Crystal & Symmetry & Case & experimental value & Theory & Remark & Result \\
\hline
LiNbO3-type magnesium titanium trioxide & - & substitutional As on the Ti site, 1 out of 8 & undoped MgTiO3 (geikielite, R-3): band gap 3.7 eV & rMS-RPBEl & - & calculated largest Eg near the Fermi energy 1.972 eV; calculated energy of the lowest unoccupied state relative to the highest occupied state 0.061 eV \\
high-pressure clinoenstatite (magnesium metasilicate) & C2/c & - & MgSiO3 (enstatite, Pbca): band gap 8.8 eV (300 K, normal-incidence specular reflectance) & B3LYP & - & calculated largest Eg near the Fermi energy 7.062 eV; calculated energy of the lowest unoccupied state relative to the highest occupied state 7.062 eV \\
monoclinic AgNCO & P21/m & substitutional Se on the Ag site, 1 out of 8 & - & HSE06 & - & calculated largest Eg near the Fermi energy 2.444 eV; calculated energy of the lowest unoccupied state relative to the highest occupied state 0.963 eV; net spin magnetization integrated over the cell 1 Bohr magnetons; largest local spin magnetic moment μ_spin 0.479 Bohr magnetons \\
orthorhombic SrTiO3 (strontium titanium oxide) & Imma & substitutional Sb on the Ti site, 1 out of 6 & SrTiO3 (perovskite): band gap 3.2 eV (n-type anode, band-gap light photon energy) & HSE06 & - & calculated largest Eg near the Fermi energy 3.689 eV; calculated energy of the lowest unoccupied state relative to the highest occupied state 0.000 eV \\
orthorhombic HfGeSiN4 & I212121 & neutral Ge antisite on the Si site, 28-atom simulation cell & - & HSE06 & - & calculated largest Eg near the Fermi energy 4.019 eV; calculated energy of the lowest unoccupied state relative to the highest occupied state 4.019 eV \\
orthorhombic Cs2Sb & Pnma & neutral missing Sb atom (11-fold site), 48-atom simulation cell & - & revPBE0 & doubtful & calculated largest Eg near the Fermi energy 0.809 eV; calculated energy of the lowest unoccupied state relative to the highest occupied state 0.809 eV \\
InAl3AsSb3 & Amm2 & Ga substituting for Al (next to 1 As and 3 Sb), 1 in 12 & - & HSE06 & - & calculated largest Eg near the Fermi energy 0.961 eV; calculated energy of the lowest unoccupied state relative to the highest occupied state 0.961 eV \\
Na2Li2SrP2 & R-3m & - & - & r2SCAN & - & calculated largest Eg near the Fermi energy 1.526 eV; calculated energy of the lowest unoccupied state relative to the highest occupied state 1.526 eV \\
wolframite-type magnesium wolframate & - & - & band gap 4.06 eV (wolframite, monoclinic) & HSE06 & - & calculated largest Eg near the Fermi energy 4.955 eV; calculated energy of the lowest unoccupied state relative to the highest occupied state 4.955 eV \\
SbTeCl & - & sheet & - & r2SCAN & - & calculated largest Eg near the Fermi energy 1.794 eV; calculated energy of the lowest unoccupied state relative to the highest occupied state 1.794 eV \\
triclinic NiTe2V2O10 & P-1 & neutral missing O atom (next to 1 Te and 2 V), 30-atom simulation cell & - & r2SCANh & - & calculated largest Eg near the Fermi energy 1.819 eV; calculated energy of the lowest unoccupied state relative to the highest occupied state 1.819 eV; net spin magnetization integrated over the cell 4 Bohr magnetons; largest local spin magnetic moment μ_spin 1.687 Bohr magnetons \\
rhombohedral Al2PAs & R3m & neutral Al antisite on the P site (site 2 of 4), 48-atom simulation cell & - & HSE06 & doubtful: the moment doesn't fit the electron count, so bands are partly filled on this k-mesh & calculated largest Eg near the Fermi energy 0.569 eV; calculated energy of the lowest unoccupied state relative to the highest occupied state 0.000 eV; net spin magnetization integrated over the cell 1 Bohr magnetons; largest local spin magnetic moment μ_spin 0.086 Bohr magnetons \\
orthorhombic ZrO2 (zirconium oxide) & Pca21 & substitutional Ca on the Zr site, 12.5% Ca substitution & undoped ZrO2 (phase not stated): band gap 5.8 eV (indirect) & DSH & - & calculated largest Eg near the Fermi energy 3.122 eV; calculated energy of the lowest unoccupied state relative to the highest occupied state 2.055 eV; net spin magnetization integrated over the cell 2 Bohr magnetons; largest local spin magnetic moment μ_spin 0.719 Bohr magnetons \\
stannite-type copper zinc tin selenide & - & substitutional Ir on the Sn site, 1 out of 4 & undoped Cu2ZnSnSe4 (kesterite, I-4): band gap 1.0 eV (approximate value) & HSE06 & - & calculated largest Eg near the Fermi energy 0.518 eV; calculated energy of the lowest unoccupied state relative to the highest occupied state 0.000 eV \\
trigonal Cd8S3Se5 & P3m1 & neutral missing Cd atom (site 1 of 8), 48-atom simulation cell & - & HSEsol & doubtful: a hybrid seldom loses a moment, so this one has probably kept a false state from its start & calculated largest Eg near the Fermi energy 1.229 eV; calculated energy of the lowest unoccupied state relative to the highest occupied state 0.000 eV; net spin magnetization integrated over the cell 0.013 Bohr magnetons; largest local spin magnetic moment μ_spin 0.078 Bohr magnetons \\
trigonal Cd4HgZnSe6 & P3m1 & - & - & MN12-SX & - & calculated largest Eg near the Fermi energy 1.005 eV; calculated energy of the lowest unoccupied state relative to the highest occupied state 1.005 eV \\
monoclinic Cs2UO2Cl4 (cesium uranyl tetrachloride) & C2/m & neutral missing Cs atom, 36-atom simulation cell & - & HSE06 & - & calculated largest Eg near the Fermi energy 3.937 eV; calculated energy of the lowest unoccupied state relative to the highest occupied state 0.000 eV; net spin magnetization integrated over the cell 1 Bohr magnetons; largest local spin magnetic moment μ_spin 0.100 Bohr magnetons \\
enargite-type copper(I) tetrathiophosphate & - & substitutional B on the P site, 1 out of 4 & - & HSE06 & - & calculated largest Eg near the Fermi energy 2.210 eV; calculated energy of the lowest unoccupied state relative to the highest occupied state 0.000 eV \\
monoclinic Mg2Zn2SeTe3 & Pm & substitutional As on the Se site, 1 out of 4 & - & r2SCAN+D3(BJ) & - & calculated largest Eg near the Fermi energy 1.442 eV; calculated energy of the lowest unoccupied state relative to the highest occupied state 0.000 eV \\
chalcopyrite copper aluminum selenide & - & substitutional Tl on the Al site, 1 out of 10 & undoped CuAlSe2 (chalcopyrite, I-42d): band gap 2.71 eV & evGW0@PBEsol & - & calculated largest Eg near the Fermi energy 1.184 eV; calculated energy of the lowest unoccupied state relative to the highest occupied state 1.184 eV \\
orthorhombic Mg2Cd3S4Se & Imm2 & substitutional Te on the S site (site 2 of 4), 1 out of 20 & - & r2SCAN+rVV10 & - & calculated largest Eg near the Fermi energy 2.078 eV; calculated energy of the lowest unoccupied state relative to the highest occupied state 2.078 eV \\
orthorhombic KHS (potassium bisulfide) & Pmc21 & - & - & TPSS & - & calculated largest Eg near the Fermi energy 3.561 eV; calculated energy of the lowest unoccupied state relative to the highest occupied state 3.561 eV \\
KMg4Sb3 & P4/mmm & Ca substituting for Mg, 1 in 16 & - & PBEsol & - & calculated largest Eg near the Fermi energy 0.644 eV; calculated energy of the lowest unoccupied state relative to the highest occupied state 0.644 eV \\
orthorhombic WO3 (tungstic oxide) & Pbcn & substitutional Hf on the W site, 1 out of 8 & undoped WO3 (P21/c): band gap 2.6 eV (bulk) & vdW-DF-C09 & doubtful: the moment doesn't fit the electron count, so bands are partly filled on this k-mesh & calculated largest Eg near the Fermi energy 1.541 eV; calculated energy of the lowest unoccupied state relative to the highest occupied state 0.000 eV \\